Simulation summary

Formula & Space group & System & Theory & Result & measured \\
\hline
dicopper tin trisulfide (Cu2SnS3) & Imm2, no. 44 & (010) slab, 5.7 Å thick & r2SCAN+SOC & ionization potential 5.23 eV & Cu2SnS3 (Cc): ionisation energy 5.18 eV (powder, photoemission yield spectroscopy) \\
Cd2Dy & P6/mmm, no. 191 & - & SCAN+rVV10 & magnetic moment per atom 1.57 μB/atom & - \\